Simulation summary

[DFT-LDA] NaUO4 (R-3m) (remark: without LO-TO splitting): top optical phonon = 744 cm⁻¹
[MACE-MPA-0 (machine-learned potential)] S₆Sn₂Zr, 2D sheet (remark: without LO-TO splitting): top optical phonon = 299 cm⁻¹
[DFT (PBEsol)] Mg₂O₄Si (Fd3̄m) (remark: without LO-TO splitting): top optical phonon = 810 cm⁻¹ [observed: highest zone-centre phonon = 834 cm⁻¹ (Raman)]
[DFT (PBEsol)] AuO₂SeTl₅ (P4/mmm) (remark: without LO-TO splitting): top optical phonon = 542 cm⁻¹